derived from a Pourbaix diagram (r²SCAN+U, with tabulated energies of ions and oxides) predicts that NiTaO4 [P2/c] has a max. ΔG_pbx per Ni atom (pH 0, 1.23 to 1.8 V) of 1.40 eV.
derived from a Pourbaix diagram (r²SCAN+U, with tabulated energies of ions and oxides) gives NiHfWO6 (nickel hafnium tungsten oxide) [P42nm] a max. ΔG_pbx per Ni atom (pH 0, 1.23 to 1.8 V) of 1.26 eV.